Simulation summary

Calculations on γ-Ge3N4 [Fd-3m] with DFT-r2SCAN yield a dω/dP of the highest-frequency phonon of 5.4 cm-1/GPa, a Grüneisen parameter of the highest-frequency mode of 1.58, a minimum of −∂ln ωi/∂ln V over modes with ωi ≥ 50 cm-1 of 0.88 and a volumetric elastic modulus of 247 GPa. As measured, it has a bulk modulus of 254 GPa (room-temperature compression curve).
Calculations on hole transport in A-type promethia with DFT-HSE06 yield a S (300 K, doping 1e+18 cm⁻³) of 578 μV/K, a S (300 K, doping 1e+19 cm⁻³) of 384 μV/K, a S (300 K, doping 1e+20 cm⁻³) of 221 μV/K and a S (300 K, doping 1e+21 cm⁻³) of 128 μV/K.